{"compound": "monoclinic ordered Hf0.5Zr0.5O2", "space_group": "#12", "method": "DFT (PBEsol)", "E_form [eV atom⁻¹]": -3.58}
{"compound": "tetragonal Ti2MnIr", "space_group": "#123", "method": "DFT (PBEsol)", "average Fermi velocity [10⁵ m/s]": 3.824}
{"compound": "full-Heusler LiRhGa2", "method": "DFT (PBE)", "electronic DOS in a window of about ±0.2 eV centered on the Fermi energy [states/eV per atom]": 0.412, "average Fermi velocity [10⁵ m/s]": 7.815, "isotropically averaged Drude plasma energy [eV]": 7.213, "⟨ρλ⟩ (orientational average) [10⁻¹⁶ Ω m²]": 8.055}
{"compound": "TaWS4", "system": "sheet", "method": "DFT (PBE)", "work function φ [eV]": 5.83}
{"compound": "monoclinic TaWS2Te2", "space_group": "#8", "system": "ε_[010] = +2%, uniaxial", "method": "r2SCAN+D3(BJ)", "electronic DOS in a window of about ±0.2 eV centered on the Fermi energy [states/eV per atom]": 0.537, "total energy per atom referenced to zero strain [meV/atom]": 4.131, "σ_uniaxial (tensile > 0) [GPa]": 3.083}
{"compound": "monoclinic GeSi2N4", "space_group": "#11", "system": "(001) in-plane biaxial strain of -1%", "method": "DFT (PBEsol)", "longest center-to-vertex distance in the Si coordination polyhedron [angstrom]": 1.747, "ε_zz (z normal to the (001) plane) [%]": 0.777}
{"compound": "hexagonal TiMo3N4", "space_group": "#187", "system": "(0001) in-plane biaxial strain of +0.75%", "method": "DFT (PBE)", "ε_zz (z normal to the (0001) plane) [%]": -0.413}
{"compound": "hexagonal ferrous telluride", "space_group": "#194", "system": "in the MnTe lattice", "method": "DFT (PBE)", "magnetization M [μB per atom]": 0.00}
{"compound": "CdHgSe2", "space_group": "P3m1", "method": "DFT (PBE)", "lowest q = 0 optical phonon frequency ν_opt (minus sign if imaginary) [1/cm]": 27.83}
{"compound": "tetragonal Ba2PbSnO6", "space_group": "#123", "system": "(001) in-plane biaxial strain of -3%", "method": "DFT (PBE)", "unit-cell parameter a [angstrom]": 4.146, "unit-cell parameter c [angstrom]": 8.713, "density [g/cc]": 7.725, "avg. NN distance r_NN [angstrom]": 2.249, "minimum distance from Sn to its nearest neighbors [angstrom]": 2.073, "longest center-to-vertex distance in the Sn coordination polyhedron [angstrom]": 2.098}
{"compound": "NbAs", "space_group": "I41md", "experiment": "density = 7.93 g/cm³ (tetragonal), a = 3.453, c = 11.672 Å", "method": "DFT (PBEsol)", "density [g/cc]": 8.107, "avg. NN distance r_NN [angstrom]": 2.605, "unit-cell parameter a [angstrom]": 3.445, "unit-cell parameter c [angstrom]": 11.59, "average distance from the As site to its 6 nearest neighbors [angstrom]": 2.610}
{"compound": "trigonal Sc2InAlN4", "space_group": "#156", "method": "GW (G0W0 from PBE)", "calculated electronic band gap [eV]": 2.58}